cubic barium fluoride (under uniaxial strain of +3% in the [110] direction) was studied in DFT (PBEsol), where its electron effective mass equals 0.48 electron masses.

Within DFT (PBEsol), ordered In0.25Al0.75Sb0.5As0.5 (P-4m2, #115) is found to have an electron effective mass of 0.08 electron masses.

Within GFN1-xTB (tight binding), InB3N4 (P-43m, #215) is found to have an electron effective mass of 0.65 electron masses.

Within DFT (PBEsol), CuAu-ordered GaP0.5As0.5 is found to have an electron effective mass of 0.07 electron masses.

CaZnO2 (I41/amd) was studied in DFT (PBEsol), where its electron effective mass equals 0.34 electron masses.

Within DFT (PBEsol), ScAlN2 (R3m) (+1.6% uniaxial strain along [1-100]) (remark: doubtful) is found to have an electron effective mass of 1.55 electron masses.

Experimentally, GaP (F-43m) has an electron mass of 0.25 m_e (n-type, cyclotron mass, B along [100], pulsed-field cyclotron resonance). Within DFT-LDA, 3C-gallium phosphide (+1% (001) biaxial strain) is found to have an electron effective mass of 0.31 electron masses.

baddeleyite (zirconia) was studied in DFT (PBEsol), where its electron effective mass equals 1.40 electron masses.

AlB2N3 (I-4m2, #119) (+1% (100) biaxial strain) was studied in DFT-LDA, where its electron effective mass equals 0.43 electron masses.

Al3PAs2 (P3m1, #156) (-1% (10-10) biaxial strain) was studied in WC, where its electron effective mass equals 0.31 electron masses.

YGaN2 (P-4m2, #115) was studied in WC, where its electron effective mass equals 0.22 electron masses.

BN (F-43m) (+1% biaxial strain in the (111) plane) was studied in GLLB-SC, where its electron effective mass equals 0.39 electron masses.

RbSe3Cl (R3m, #160) was studied in DFT (PBEsol), where its electron effective mass equals 1.44 electron masses.

NaLiN2O6 (R-3) was studied in DFT (PBE), where its electron effective mass equals 2.86 electron masses.

Within DFT-LDA, B3 beryllium sulfide (under uniaxial strain of +1.6% in the [111] direction) is found to have an electron effective mass of 0.35 electron masses.

Measurements on unstrained SnO2 (P42/mnm) find an electron mass of 0.3 m_e (density-of-states). Within DFT (PBE), rutile tin dioxide (+3% (001) biaxial strain) is found to have an electron effective mass of 0.19 electron masses.

Experiment gives unstrained GaAs (zincblende, F-43m) an electron mass of 0.068 m_e (300 K). Within DFT (PBE), cubic gallium arsenide (-4.5% (111) biaxial strain) (remark: doubtful: the gap is so narrow that the bands may be inverted) is found to have an electron effective mass of 0.03 electron masses.

In the lab, unstrained AlAs (zincblende, F-43m) shows an electron mass of 0.35 m_e (X minimum). Within PBE+D3, zinc-blende aluminum arsenide (F-43m, #216) (+1% [001] uniaxial strain, lateral dimensions fixed) (remark: doubtful) is found to have an electron effective mass of 0.32 electron masses.

In the lab, ZnS (zincblende, F-43m) at ambient pressure shows an electron mass of 0.3 m_e (298 K). zinc-blende ZnS (F-43m) (at 5 GPa) was studied in DFT (PBE), where its electron effective mass equals 0.18 electron masses.

Within DFT (PBEsol), chalcopyrite silver aluminum telluride is found to have an electron effective mass of 0.10 electron masses.

HAlO2 (Pmn21, #31) was studied in DFT (PBE), where its electron effective mass equals 0.38 electron masses.

In experiments on ZnSe (F-43m), the electron mass is 0.13 m_e. 2H-zinc selenide was studied in DFT (PBEsol), where its electron effective mass equals 0.10 electron masses.

Measurements on ZnTe (F-43m) find an electron mass of 0.12 m_e (cubic (Td), single crystal). Within DFT (PBEsol), zinc telluride (F-43m, #216) is found to have an electron effective mass of 0.08 electron masses.

Within GLLB-SC, antiperovskite K3BrO (using the K3AuO cell parameters) is found to have an electron effective mass of 0.48 electron masses.